Computed values

1. Ca1 Co1 I4 Sb1 Sc2 (No. 160), compare: mixture: DFT (PBEsol) PBEsol equilibrium volume 30.82 Å^3/atom, E_f (PBEsol) -1.202 eV/atom
2. lead(II) oxide (No. 129): HSE06 hybrid DFT calculated VBM–CBM gap 2.6 eV [measured: band gap = 1.92 eV (α-PbO litharge, tetragonal)]
3. CeTe2I2 (C2/m): r²SCAN+rVV10 crystal density 5.36 g/cm3, E_hull (compound itself excluded from the hull) 101 meV per atom, cohesive energy of the solid 3.55 eV/atom
4. Zn4PS2I (I-42m): r2SCAN meta-GGA magnetic moment per atom 0.0 μB per atom
5. Cd1 Si1 Te3 (No. 136): HSE06 with spin-orbit coupling HSE06 band-gap energy (SOC included) 1.68 eV, VBM spin splitting (HSE06) 0.000 meV, linear spin-splitting coefficient at the valence band maximum (HSE06) 0.00 eV Å, relative weight of the Rashba component in the HSE06 valence-band-edge spin texture 0.00 %, HSE06 spin splitting at the conduction band minimum 0.000 meV, HSE06 linear spin-splitting constant α_CBM 0.00 eV Å
6. B3 Co1 K1 O6 (No. 20): r2SCAN meta-GGA V/N 15 Å^3/atom
7. TaO (Pm-3m), (221) surface: r2SCAN meta-GGA E_surf 2.5 J m-2
8. Laves phase Mg2Ir3Si, (10-11) face: r2SCAN meta-GGA E_surf 1.7 J m-2
9. CuMn3O7 (P-1): r²SCAN+U V/N 10 Å^3/atom
10. Ba2 In1 Sb1 Se5 (No. 36): r²SCAN+rVV10 crystal density 5.57 g/cm3, E_hull (compound itself excluded from the hull) -10 meV per atom, cohesive energy of the solid 3.99 eV/atom [measured: Ba2 In1 Sb1 Se5 (orthorhombic): density = 5.65 g/cm³ (153 K, calculated from X-ray cell)]
11. Ge15 Ir1 O48 P1 Sn7 (No. 1): r²SCANh calculated band-gap energy (incl. SOC) 1.61 eV
12. F1 O3 Sb1 Zn1 (No. 2): r²SCAN+rVV10 bulk elastic modulus 167 GPa
13. Be17 Cs2 Fe1 Hf18 Te18 (No. 5): r²SCAN+rVV10 V/N 25 Å^3/atom
14. As4 Cu4 S3 Se1 Si4 (No. 8), (001) face: r2SCAN meta-GGA E_surf 0.4 J m-2
15. Ba1 Bi3 Na2 O13 Re1 (No. 147): vdW-DF-cx crystal density 6.36 g/cm3, E_hull (compound itself excluded from the hull) 39 meV per atom
16. N4 Y1 Zr3 (No. 194), (10-12) face: r2SCAN meta-GGA electron work function 3.0 eV
17. Ba1 F4 Mo2 O5 (No. 4): r²SCAN+rVV10 V/N 14 Å^3/atom
18. As1 Gd1 Ge39 S7 Se32 (No. 1): r2SCAN meta-GGA (remark: the magnetic order is undecided) largest site-resolved magnetic moment 7.00 μB, saturation magnetization 0.04 T, energy gain of the FM state over the most stable alternative spin configuration 0.0 meV per magnetic atom
19. La3InTe2 (Cmcm): r²SCAN+rVV10 crystal density 6.49 g/cm3, E_hull (compound itself excluded from the hull) 15 meV per atom, cohesive energy of the solid 4.81 eV/atom, DOS at the Fermi level 0.70 per eV per atom
20. C18 Nb6 O2 Zr13 (No. 166): r2SCAN meta-GGA magnetic moment per atom 0.0 μB per atom
21. Cr1 Mn2 O6 Sb1 (No. 155): r²SCAN+U V/N 11 Å^3/atom [measured: Cr1 Mn2 O6 Sb1 (P21/c): volume = 10.63 Å³/atom (300 K, diffraction)]
22. Ca4 O2 Sn1 (No. 62): r2SCAN meta-GGA (remark: the magnetic order is undecided) largest site-resolved magnetic moment 0.04 μB, saturation magnetization 0.06 T, Fermi-level spin polarization magnitude 59 %
23. K2SnCl4 (Cc): r2SCAN meta-GGA ΔH_f -1.8 eV/atom
24. CsLa5Ni12Ge12 (P2/c): r2SCAN meta-GGA magnetic moment per atom 0.0 μB per atom